At the r²SCAN level, TiWTaC3 (space group P3m1) shows a calculated electronic band gap of 0.00 eV.
According to r²SCAN, PbSi3CGe3 (space group R3m, rhombohedral) (3 GPa) has a DOS within ~0.2 eV of EF of 0.126 states/eV per atom.
At the MACE-MPA-0 (machine-learned potential) level, Sr2CoMoO6 (space group Fm-3m, cubic) (2 GPa) shows a V/N of 12.8 Å^3/atom.
At the GGA-PBEsol level, HgCd3S4 (space group Pm) (at 4.5 GPa) shows a calculated electronic band gap of 0.72 eV.
According to PET-OMAD-S (machine-learned potential), Ba2ZrTiO6 (space group P4mm, tetragonal) (+3% equibiaxial strain in (110), other strain components zero) has a total energy per atom referenced to zero strain of 24.64 meV atom⁻¹ and a ⟨σ∥⟩ (tension positive) of 8.554 GPa.
At the PBE+D3(BJ) level, tetradymite-type Sb2SeTe2 (-1.6% (0001) biaxial strain) shows a total energy per atom referenced to zero strain of 3.893 meV atom⁻¹ and a ⟨σ∥⟩ (tension positive) of -1.333 GPa.
According to MEAM (force field), Fe (space group Im-3m, cubic) (starting from orthorhombic Fmmm) has a V/N of 11.7 Å^3/atom. As measured, Fe (Im-3m) has a volume of 11.64 Å³/atom (10 K, diffraction).
According to SevenNet-0 (machine-learned potential), CoFe (space group P-6m2, hexagonal) has a V/N of 11.3 Å^3/atom. As measured, CoFe (Pm-3m) has a volume of 11.66 Å³/atom (diffraction).
At the GGA-PBE level, NbTiN2 (space group C2) (on the lattice of HfTiN2) shows a DOS within ~0.4 eV of EF of 0.468 states/eV per atom.
According to MEAM (force field), Co2Ni5 (space group Immm, orthorhombic) (uniaxial strain ε = +1% along [100]) has a V/N of 11.0 Å^3/atom.
According to GGA-PBEsol, rock salt CdS (space group Fm-3m, cubic) has a ρ of 6.124 g/cm3, an average distance from each atom to its closest neighbor of 2.696 angstrom, a unit-cell edge length a of 5.391 angstrom and a Cd-site bond length averaged over the 6 nearest neighbours of 2.696 angstrom. As measured, it has a = 5.464 Å (powder). As measured, CdS (hexagonal, P63mc) has a density of 4.824 g/cm³ (single crystal, 298 K).
According to PBE+D3(BJ), WZrS3Se (space group P3m1) (-1.2% biaxial strain in the (0001) plane) (remark: doubtful) has a DOS within ~0.2 eV of EF of 0.229 states/eV per atom.
According to MACE-MPA-0 (machine-learned potential), NaLiCo2O4 (space group P2/m, monoclinic) (remark: without LO-TO splitting) has an ω_max(Γ) of 532 1/cm.
At the LDA level, Ga2Al3As5 (space group R3m, rhombohedral) shows a formation energy per atom of -0.41 eV atom⁻¹.
According to GGA-PBE, PrTiO3 (space group R-3c, rhombohedral) (-2% (0001) biaxial strain) has a (0001) out-of-plane strain of 1.918 %.
At the SevenNet-l3i5 (machine-learned potential) level, HfNbTi2O8 (space group Cm) (+1.6% biaxial strain in the (100) plane) shows a V/N of 13.6 Å^3/atom.
According to r²SCAN, RuPt (space group R-3m, rhombohedral) (+1% (0001) biaxial strain) has a DOS within ~0.2 eV of EF of 1.351 states/eV per atom, an average band velocity magnitude at EF of 4.579 10⁵ m/s, a total energy per atom referenced to zero strain of 5.039 meV atom⁻¹ and a ⟨σ∥⟩ (tension positive) of 5.868 GPa.
At the PBE+D3(BJ) level, CuPt-ordered In2PAs (space group R3m, rhombohedral) (uniaxial strain ε = +0.5% along [0001]) (remark: without LO-TO splitting) shows an ω_max(Γ) of 301 1/cm.
At the AM05 level, Cu2GaScO4 (space group P-3m1, trigonal) shows a V/N of 11.9 Å^3/atom.
According to GGA-PBEsol, LaYO3 (space group P3m1, trigonal) (-1.5% equibiaxial strain in (10-10), other strain components zero) has an average distance from each atom to its closest neighbor of 2.291 angstrom, a shortest bond length from O to its first coordination sphere of 2.191 angstrom and a longest O bond length in the first coordination shell of 3.082 angstrom.
According to GGA-PBEsol, SnSi4C2Ge3 (space group Cm) (-1% uniaxial strain along [001]) has a V/N of 17.1 Å^3/atom.
At the GGA-PBEsol level, Al2NP (space group R3m, rhombohedral) shows a unit-cell edge length a of 3.445 angstrom, a c of 17.44 angstrom, a ρ of 2.749 g/cm3, an average distance from each atom to its closest neighbor of 2.027 angstrom, a shortest bond length from Al to its first coordination sphere of 1.901 angstrom and a longest Al bond length in the first coordination shell of 2.054 angstrom.
According to MACE-MPA-0 (machine-learned potential), GaAlPAs (space group Pmm2, orthorhombic) (+0.5% (001) biaxial strain) has a V/N of 22.2 Å^3/atom.
According to PET-OMAD-S (machine-learned potential), PdTe2 (space group P-3m1) (remark: without LO-TO splitting) has an ω_max(Γ) of 179 1/cm.